Simulation summary

According to GGA-PBEsol, SnSi₃ (R3̄m) (remark: without LO-TO splitting) has a highest zone-center phonon frequency of 476 cm-1. At the GGA-PBEsol level, In6P5Sb (C222) (remark: without LO-TO splitting) shows a highest zone-center phonon frequency of 320 cm-1. At the SevenNet-l3i5 (machine-learned potential) level, Li₂Ga₂SeTe₃ (C2) (remark: without LO-TO splitting) shows a highest zone-center phonon frequency of 313 cm-1. According to r²SCAN+D3(BJ), C₆N₄ (P2₁/c) (at 1.5 GPa) (remark: without LO-TO splitting) has a highest zone-center phonon frequency of 2341 cm-1. At the N12 level, chalcopyrite CdSiP₂ (remark: without LO-TO splitting) shows a highest zone-center phonon frequency of 488 cm-1. According to GGA-PBEsol, Sc₇AlN₈ (P4/mmm) (remark: without LO-TO splitting) has a highest zone-center phonon frequency of 755 cm-1. At the r²SCAN level, HfAlC₂ (P4/mmm) (-1.2% uniaxial strain along [001]) (remark: without LO-TO splitting) shows a highest zone-center phonon frequency of 693 cm-1. According to r²SCAN, CsAgC₂ (P4/mmm) (remark: without LO-TO splitting) has a highest zone-center phonon frequency of 2010 cm-1. In the lab, CsAgC2 (P42/mmc) shows a highest zone-centre phonon of 1965 cm⁻¹ (powder, Raman). At the SevenNet-l3i5 (machine-learned potential) level, CaSnO₂S (P4mm) (remark: without LO-TO splitting) shows a highest zone-center phonon frequency of 518 cm-1. At the PBEsol+D4+SOC level, RbK₄AuSb₂ (R3̄m) (remark: without LO-TO splitting) shows a highest zone-center phonon frequency of 177 cm-1. At the r²SCAN level, Pb₃Sn₃SeS₅ (Cm) (+0.75% biaxial strain in the (100) plane) (remark: without LO-TO splitting) shows a highest zone-center phonon frequency of 238 cm-1. According to r²SCAN, SrHfF6 (R-3m) (remark: without LO-TO splitting) has a highest zone-center phonon frequency of 622 cm-1. According to HSE, LaPdSb (F4̄3m) (on the lattice of ErPdSb) (remark: without LO-TO splitting) has a highest zone-center phonon frequency of 182 cm-1. At the r²SCAN level, wurtzite MgSe (P63mc) (+2.4% biaxial strain in the (10-10) plane) (remark: without LO-TO splitting) shows a highest zone-center phonon frequency of 294 cm-1. At the r²SCAN level, In₂GaAsPSb (Cm) (remark: without LO-TO splitting) shows a highest zone-center phonon frequency of 339 cm-1. At the r²SCAN level, Zr₂HgI₂Br₂ (C2/m) (remark: without LO-TO splitting) shows a highest zone-center phonon frequency of 249 cm-1. At the GGA-PBEsol level, Mg₂CdO₃ (P3̄m1) (remark: without LO-TO splitting) shows a highest zone-center phonon frequency of 575 cm-1. At the MACE-MPA-0 (machine-learned potential) level, Ta₄NbCN₄ (P3m1) (remark: without LO-TO splitting) shows a highest zone-center phonon frequency of 511 cm-1. According to HSE, gamma'-MoC (at 12 GPa) (remark: without LO-TO splitting) has a highest zone-center phonon frequency of 760 cm-1. At the HSE level, ZrVSi (P4/nmm) (remark: without LO-TO splitting) shows a highest zone-center phonon frequency of 390 cm-1. According to r²SCAN, SbInSe₂ (R3m) (on the lattice of AlInSe2) (remark: without LO-TO splitting) has a highest zone-center phonon frequency of 190 cm-1. According to HSE, Ba₂FeTaO₆ (Fm3̄m) (remark: not the ground state; without LO-TO splitting) has a highest zone-center phonon frequency of 809 cm-1. At the r²SCAN level, V₃IrGeSi₃ (R3) (remark: without LO-TO splitting) shows a highest zone-center phonon frequency of 437 cm-1. At the rev-vdW-DF2 level, ScPtPdIn (F4̄3m) (remark: without LO-TO splitting) shows a highest zone-center phonon frequency of 211 cm-1. According to GGA-PBEsol, HfTiCu (P4/nmm) (remark: without LO-TO splitting) has a highest zone-center phonon frequency of 292 cm-1. At the GGA-PBEsol level, SrAuCuSi2 (I-4m2) (-0.8% uniaxial strain along [001]) (remark: without LO-TO splitting) shows a highest zone-center phonon frequency of 383 cm-1. At the PET-OMAD-S (machine-learned potential) level, Hf₃TiCN₃ (Pmmm) (remark: without LO-TO splitting) shows a highest zone-center phonon frequency of 651 cm-1. According to PET-OMAD-S (machine-learned potential), Ba₃GaO (Pm3̄m) (remark: without LO-TO splitting) has a highest zone-center phonon frequency of 149 cm-1. According to HSE, LaAu4Sn (P6/mmm) (remark: without LO-TO splitting) has a highest zone-center phonon frequency of 136 cm-1. According to GGA-PBEsol, w-BAs (+0.5% biaxial strain in the (10-10) plane) (remark: without LO-TO splitting) has a highest zone-center phonon frequency of 692 cm-1. Measurements on unstrained BAs (zinc blende, F-43m) find a highest zone-centre phonon of 697.7 cm⁻¹ (single crystal, Raman spectroscopy). According to PET-OMat-S (machine-learned potential), Li₃H₃As₂ (Pm) (remark: without LO-TO splitting) has a highest zone-center phonon frequency of 2060 cm-1. According to MACE-MPA-0+D3(BJ) (machine-learned potential), CdI2-type VI2 (P-3m1) (remark: without LO-TO splitting) has a highest zone-center phonon frequency of 213 cm-1.